DFT results

In the lab, ZnSe (P63mc) shows a volume of 22.39 Å³/atom (diffraction). Calculations on wurtzite ZnSe (space group P63mc) with RPBE yield an atomic volume of 24.4 A^3/atom. Calculations on cubic CoZrF6 (space group #225) with DFT (r2SCAN) yield a magnetization M of 0.38 μ_B/atom. With DFT (LDA), we obtain for PbSiCl6 (space group C2) a calculated Eg of 3.27 eV. With DFT (PBEsol), we obtain for L12 Fe3Ga (space group Pm-3m) (+3% uniaxial strain along [001]) a magnetization M of 1.74 μ_B/atom.